Simulation summary

We ran DFT (PBEsol) on AlO [Imm2] and found that its volume per atom is 14.6 Å^3/atom.
We ran DFT (PBEsol) on AgLaPt [P4/nmm] and found that its volume per atom is 21.9 Å^3/atom.
When SiTeS [I212121] is calculated with PET-OMAD-S (machine-learned potential), the volume per atom is 27.3 Å^3/atom.
When Y4Sc2WO12 [P1] is calculated with hybrid DFT (HSE06), the volume per atom is 12.8 Å^3/atom.
When Ti5CuAl4 [P4/mmm] is calculated with N12, the volume per atom is 15.5 Å^3/atom.
When ScRhFeCd [F-43m] is calculated with DFT (r2SCAN), the volume per atom is 16.4 Å^3/atom.
When CdInGaSe2Te2 [C2] (at 1 GPa) is calculated with HSEsol, the volume per atom is 29.3 Å^3/atom.
We ran DFT (r2SCAN) on CsRb3Pt2H4 [Amm2] and found that its volume per atom is 24.1 Å^3/atom.
We ran r²SCAN+rVV10 on Cu2Si [P-62m] and found that its volume per atom is 11.9 Å^3/atom.
We ran DFT (r2SCAN) on Cs2TeCl2Br4 [I4/mmm] and found that its volume per atom is 36.0 Å^3/atom.
We ran DFT (r2SCAN) on Ca2ThTe4 [Cmmm] and found that its volume per atom is 37.3 Å^3/atom.
We ran HSEsol on Cu3Sn [I4/mmm] and found that its volume per atom is 13.9 Å^3/atom. Measurements on Cu3Sn (Cmcm) find a volume of 14.28 Å³/atom (293 K, diffraction).
We ran MS1 on NbAl4 [R-3m] and found that its volume per atom is 16.9 Å^3/atom.
When VTiCN [R3m] (at 7.5 GPa) is calculated with SevenNet-l3i5 (machine-learned potential), the volume per atom is 9.1 Å^3/atom.
When Mn2N [P63/mmc] (at 2 GPa) is calculated with HISS, the volume per atom is 8.5 Å^3/atom.
When CsRb2TaPo4 [I-42m] is calculated with optB88-vdW, the volume per atom is 46.5 Å^3/atom.
We ran PBE0 on Ag2CdHfSe2Te2 [Fmm2] and found that its volume per atom is 30.9 Å^3/atom.
We ran DFT (PBEsol) on CsK2BiF6 [R3] and found that its volume per atom is 21.2 Å^3/atom.
We ran hybrid DFT (HSE06) on Zr2Te [P-3m1] and found that its volume per atom is 24.3 Å^3/atom.
We ran PET-MAD-S 1.6+D3(BJ) (machine-learned potential) on Mg2CdZn2S5 [I-4m2] (+3% biaxial strain in the (001) plane) and found that its volume per atom is 21.9 Å^3/atom.
We ran DFT (r2SCAN) on Ta2WV [P4/mmm] and found that its volume per atom is 16.3 Å^3/atom.
We ran DFT (PBEsol) on MgHg2Be3S6 [Cm] and found that its volume per atom is 18.6 Å^3/atom.
When CsCdCuSe2 [Cmme] is calculated with DFT (PBEsol), the volume per atom is 28.5 Å^3/atom.
When Rh5Pt [P4/mmm] is calculated with MS-PBEl, the volume per atom is 13.9 Å^3/atom.